When TaVO5 (Pmn21) (-0.8% biaxial strain in the (010) plane) is calculated with GGA-PBE, the lowest optical phonon at the zone centre (negative if imaginary) is 33.75 cm⁻¹. We ran revPBE+D3(BJ) on LiAlBr₄ (P4̄m2) and found that its volume is 24.1 Å³/atom. In experiments on HgSO4 (Pmn21) at ambient pressure, the volume is 12.59 Å³/atom (diffraction). We ran PET-MAD-S 1.6+D3(BJ) (machine-learned potential) on HgSO₄ (F4̄3m) (under 8 GPa pressure) and found that its volume is 22.3 Å³/atom. In experiments on IrO2 (P42/mnm), the band gap is 0 eV (rutile, metallic, no gap). When rutile-type IrO₂ is calculated with HSE, the calculated band gap is 0.00 eV. We ran GGA-PBEsol on Ti₄C₃ (R3̄m) and found that its density of states within about 0.2 eV of the Fermi level is 0.743 states/eV per atom. We ran LDA on an atomically thin sheet of FeS (-1.5% in-plane uniaxial strain perpendicular to the shortest lattice vector) and found that its work function is 5.04 eV. We ran GGA-PBEsol on YSc₆N₇ (R3̄m) and found that its density of states within about 0.4 eV of the Fermi level is 0.043 states/eV per atom. We ran GGA-PBEsol on Zn4GeBr4 (P-43m) (remark: without LO-TO splitting) and found that its highest zone-center phonon is 209 cm-1. We ran r²SCAN on GeSc₂Se₂Te₂ (I4̄m2) and found that its hole mass (harmonic mean over directions) is 0.407 m_e. We ran GGA-PBE on low quartz (SiO₂) and found that its energy relative to the C2/c structure is 6.30 meV/atom. In the lab, ThGeO4 (I41/amd) shows a volume of 14.24 Å³/atom (diffraction). When scheelite-type ThGeO₄ is calculated with r²SCAN, the volume is 12.8 Å³/atom. Measurements on Pb0.5Sr0.5TiO3 (alloy) find an optical gap of 3.55 eV (film). When PbSrTi2O6 (P4mm) (+3% uniaxial strain along [110], other dimensions held) is calculated with GLLB-SC (remark: doubtful: the k-points may have missed a band edge, or a crossing of bands), the calculated band gap is 3.76 eV. When LaScAl₂O₆ (R32) is calculated with GGA-PBE, the formation energy is -3.17 eV/atom. When Y₂HfGeO₇ (Cm) (+0.8% [010] uniaxial strain) is calculated with GGA-PBEsol, the calculated smallest direct gap is 4.365 eV. Measurements on unstrained CuCl (nantokite, F-43m) find a density of 4.14 g/cm³ (measured specific gravity). When zincblende CuCl (F4̄3m) (under biaxial strain of -1.5% in the (110) plane) is calculated with GGA-PBE, the density is 4.169 g/cm³, the mean distance to the nearest neighbour is 2.332 Å, the shortest distance from Cu to its first shell of neighbours is 2.332 Å, the longest distance from Cu to its first shell of neighbours is 2.350 Å and the strain normal to the (110) plane is 1.763 %. When Sn2Ge3Si3 (P3m1) is calculated with RPBE, the volume is 26.0 Å³/atom. When ordered Ge₀.₃₇₅Si₀.₆₂₅ (Amm2) (under biaxial strain of -2% in the (100) plane) is calculated with r²SCAN, the calculated band gap is 0.35 eV. We ran RPBE+D3 on an atomically thin sheet of Bi₂Se₂Te (-1.6% in-plane biaxial strain) and found that its ionization potential is 5.79 eV. We ran GGA-PBEsol on HfTiO4 (I-4m2) (-2.4% biaxial strain in the (001) plane) (remark: without LO-TO splitting) and found that its highest zone-center phonon is 732 cm-1. When a sheet of FeCl2 is calculated with WC, the work function is 5.37 eV. We ran PET-OMAD-S (machine-learned potential) on ordered K₀.₅Na₀.₅MgAs (P4mm) and found that its volume is 24.7 Å³/atom. We ran r²SCAN on ZrWN2 (P-6m2) (at 4 GPa) and found that its lattice constant a is 2.943 Å, its lattice constant c is 5.791 Å, its density is 11.59 g/cm³, its mean distance to the nearest neighbour is 2.180 Å and its mean distance from the Zr site to its 6 nearest neighbours is 2.348 Å. When BeNi (Pm-3m) (+1.6% biaxial strain in the (001) plane, other dimensions held) is calculated with PET-MAD-S 1.6 (machine-learned potential), the lowest optical phonon at the zone centre (negative if imaginary) is 470.3 cm⁻¹. We ran GGA-PBE on PdNi (P3̄m1) and found that its magnetic moment is 0.50 μB/atom. We ran r2SCAN+D3(BJ) on SnF₂Br₂ (Cmmm) (under biaxial strain of +1.2% in the (010) plane) and found that its lowest optical phonon at the zone centre (negative if imaginary) is 57.44 cm⁻¹. We ran WC on ordered W₀.₆₂₅Mo₀.₃₇₅ (P2) and found that its density of states within about 0.2 eV of the Fermi level is 0.506 states/eV per atom. We ran GFN1-xTB (tight binding) on ordered Si₀.₅Ge₀.₅ (Pmm2) (under biaxial strain of +3% in the (001) plane) and found that its energy relative to the unstrained cell is 14.09 meV/atom and its mean in-plane stress, positive in tension is 3.138 GPa. When ordered Hf₀.₅Ti₁.₅CN (Pmm2) is calculated with GFN1-xTB (tight binding) (remark: without LO-TO splitting), the highest zone-center phonon is 575 cm-1. We ran rev-vdW-DF2 on CuGeO₂ (P4/nmm) (using the SnGeO₂ cell parameters) (remark: doubtful) and found that its density of states within about 0.2 eV of the Fermi level is 0.257 states/eV per atom. We ran LDA on Sr2HfZrS2O4 (I4/m) and found that its formation energy is -3.04 eV/atom. We ran GGA-PBE on HfZrSi2O8 (P2) and found that its electron effective mass is 1.66 m_e. When HfNi₂Si₂ (I4/mmm) (under biaxial strain of +3% in the (100) plane) is calculated with GGA-PBEsol, the lattice constant c is 9.892 Å, the density is 8.610 g/cm³, the mean distance to the nearest neighbour is 2.388 Å, the shortest distance from Hf to its first shell of neighbours is 2.870 Å, the longest distance from Hf to its first shell of neighbours is 3.188 Å and the strain normal to the (100) plane is -3.226 %.